Zr4PtCd (#123)
functional: GGA-PBEsol
V/N: 20.6 Å^3/atom

TlTiS2 (#164)
functional: r²SCAN
V/N: 21.2 Å^3/atom

LiMoF6 (P-1)
functional: r2SCAN+U
V/N: 12.8 Å^3/atom

Zr5NiIn2 (#140)
functional: r2SCAN+rVV10
V/N: 21.1 Å^3/atom

Sr2CrSbO6 (R-3)
functional: r²SCAN
V/N: 12.2 Å^3/atom

Ge3Se2Br2 (#7)
functional: r2SCAN+rVV10
V/N: 25.7 Å^3/atom

SrAl2ThO6 (#155)
functional: r²SCAN
V/N: 10.7 Å^3/atom

Cu4SiS4 (#205)
functional: r²SCAN
V/N: 17.2 Å^3/atom

SrTl2Bi (#99)
functional: r²SCAN
V/N: 32.9 Å^3/atom

Ba2AlTaO6 (Fm-3m)
functional: r²SCAN
V/N: 12.7 Å^3/atom

Li2LaAs2 (#164)
functional: GGA-PBE
V/N: 23.3 Å^3/atom

AlSnO3 (#162)
functional: r2SCAN+rVV10
V/N: 13.7 Å^3/atom

LiGeP (#186)
functional: r²SCAN
V/N: 18.8 Å^3/atom

Li3Tl2 (#139)
functional: r²SCAN
V/N: 19.6 Å^3/atom

NaAcPo2 (#166)
functional: HSE
V/N: 39.5 Å^3/atom

lithium cobalt oxide (#194)
functional: r2SCAN+U
V/N: 8.2 Å^3/atom
expt.: LiCoO2 (R-3m): volume 8.04 Å³/atom (298 K, diffraction)

Pd4Te3 (#221)
functional: GGA-PBEsol
V/N: 22.3 Å^3/atom

PbSb (#225)
functional: r²SCAN
V/N: 31.6 Å^3/atom

Cu3Ga3Se4S2 (C222)
functional: HSE
V/N: 21.0 Å^3/atom

Ca2PdH4 (#107)
functional: r²SCAN
V/N: 12.6 Å^3/atom

Cs2NaAlP2 (Ibam)
functional: rev-vdW-DF2
V/N: 28.6 Å^3/atom

Rb3AgSn4 (#59)
functional: r2SCAN+rVV10
V/N: 38.7 Å^3/atom

InTiO3 (#162)
functional: r²SCAN
V/N: 15.6 Å^3/atom

niobium pentachloride (#87)
functional: r2SCAN+rVV10
V/N: 25.8 Å^3/atom
expt.: NbCl5 (C2/m): volume 26.88 Å³/atom (diffraction)